DFT results

crystal & space group & case & method & remark & result & measured \\
\hline
C15 ZrCo$_{2}$ & - & - & MS2 & - & total magnetic moment per atom 0.6 μB/atom & - \\
orthoferrite YbFeO3 & Pnma & - & PBE+U & - & total magnetic moment per atom 0.2 μB/atom & saturation moment per atom 0.009 μB (orthoferrite, in a saturating field, weak ferromagnetic moment of canted antiferromagnet) \\
Na$_{2}$Ti$_{2}$Sb$_{2}$O & I4/mmm & - & AM05 & - & total magnetic moment per atom 0.0 μB/atom & - \\
hexagonal Laves phase CaMg$_{2}$ & - & - & revPBE+D3 & - & atomic volume 27 A^3/atom & volume 28.74 Å³/atom (293 K, diffraction) \\
ε-FeSi & - & - & r²SCAN+D3 & - & static ε$_{r}$ 48 & static permittivity 300 (single crystal, 20 K, infrared reflectivity with Kramers-Kronig analysis) \\
cubic BAs & F$\bar{4}$3m & - & RPBE & - & optical permittivity ε$_{opt}$ 9.92 & - \\
Bi$_{2}$Ge$_{3}$O$_{9}$ & P6$_{3}$/m & - & DFT (r2SCAN) & - & calculated electronic band gap 3.6 eV & - \\
Ba3Tb2P4S16 & Pbcn & - & DFT (PBE) & - & atomic volume 26 A^3/atom & volume 24.74 Å³/atom (293 K, diffraction) \\
LiLuF4 & I41/a & - & r²SCAN+rVV10 & - & C33 189 GPa; C44 43.2 GPa; C66 21.0 GPa & - \\
C40 NbSi$_{2}$ & - & - & vdW-DF3-opt2 & - & atomic volume 15 A^3/atom & volume 14.60 Å³/atom (diffraction) \\
xenotime YPO$_{4}$ & I4$_{1}$/amd & structure relaxed at the r²SCAN level & G0W0 from HSE06 & - & calculated electronic band gap 9.7 eV & optical gap 8.55 eV (powder, 7 K, exciton peak in VUV luminescence excitation spectrum) \\
Pr$_{2}$Te$_{4}$O$_{11}$ & C2/c & - & optB86b-vdW & - & atomic volume 15 A^3/atom & volume 15.30 Å³/atom (diffraction) \\
KEuGeS$_{4}$ & P2$_{1}$ & - & rVV10 & - & ΔE$_{f}$ -1.2 eV atom⁻¹ & - \\
In$_{4}$Se$_{3}$ & Pnnm & - & HSEsol & - & ΔE$_{f}$ -0.5 eV atom⁻¹ & - \\
B2 TiOs & Pm$\bar{3}$m & - & DFT-LDA & - & ΔE$_{f}$ -0.7 eV atom⁻¹ & - \\
Bi$_{2}$MnTe$_{4}$ & R$\bar{3}$m & - & B3LYP & it relaxed far from the starting structure; from a calculation that gave no moduli & C11 40.3 GPa; C12 15.7 GPa; C13 0.0 GPa; C33 0.1 GPa; C44 0.1 GPa; C66 12.3 GPa & - \\
zinc-blende HgSe & F-43m & - & PET-OMATPES (a learned potential that was trained on r²SCAN), at its own relaxed structure and not DFT's & - & atomic volume 30 A^3/atom & volume 27.98 Å³/atom (diffraction) \\
rock-salt LaP & Fm-3m & on the r2SCAN structure & PBE0 & - & calculated smallest direct gap 1.10 eV & - \\
α-CoI$_{2}$ & P$\bar{3}$m1 & - & vdW-DF2 & - & lattice parameter along the a axis 4.196 Å; unit-cell parameter c 6.765 Å & a = 3.96, c = 6.65 Å (CdI2 type) \\
yttrium gallium garnet (Y$_{3}$Ga$_{5}$O$_{12}$) & - & - & DFT (r2SCAN) & - & lattice parameter along the a axis 12.285 Å & a = 12.273 Å \\
CePt & Cmcm & - & BEEF-vdW, with its ensemble's spread & - & ΔE$_{f}$ -1.1 eV atom⁻¹ & formation enthalpy -207.6 kJ/mol, or -1.076 eV/atom (298 K, high temperature calorimetry) \\
YAlO3 & Pnma & - & MS2 & - & bulk elastic modulus 207 GPa & bulk modulus 192 GPa (GdFeO3-type perovskite, isothermal, from high-pressure compression) \\
Pb$_{4}$Ga$_{4}$GeS$_{12}$ & P$\bar{4}$2$_{1}$c & - & vdW-DF3-opt2 & - & atomic volume 23 A^3/atom & volume 23.43 Å³/atom (293 K, diffraction) \\
Cr2O3 & R-3c & - & B3LYP & - & calculated smallest direct gap 4.65 eV & Cr2O3 (corundum, R-3c): smallest direct gap 3.2 eV (film, 300 K, UV-Vis-IR absorption) \\
SrBi$_{2}$O$_{6}$ & P$\bar{3}$1m & - & PBE+D3 & - & lattice parameter along the a axis 5.614 Å; unit-cell parameter c 5.329 Å & a = 5.541, c = 5.34 Å (diffraction) \\
perovskite KMgF3 & Pm-3m & - & revPBE & - & atomic volume 14 A^3/atom & volume 12.67 Å³/atom (diffraction) \\
FePS$_{3}$ & C2/m & - & revPBE+D3 & D3 may have made this false; in its own antiferromagnetic order & total magnetic moment per atom 0.0 μB/atom & - \\
ZrS$_{3}$ & P2$_{1}$/m & - & BLYP & it relaxed far from the starting structure; the highest of several in any direction & ω$_{LO}$(Γ) 500 cm^-1 & - \\
rock-salt RbCl & Fm-3m & - & r²SCAN0 & - & static ε$_{r}$ 5 & static permittivity 5 (at 2 MHz) \\
CsAg$_{5}$Te$_{3}$ & P4$_{2}$/mnm & - & r²SCAN-L & - & ΔE$_{f}$ -0.3 eV atom⁻¹ & - \\
K$_{2}$CuNbS$_{4}$ & Fddd & - & AM05 & - & atomic volume 27 A^3/atom & volume 26.50 Å³/atom (diffraction) \\
β-Ba$_{2}$TiO$_{4}$ & - & - & r²SCAN+D3 & - & calculated smallest direct gap 4.95 eV & - \\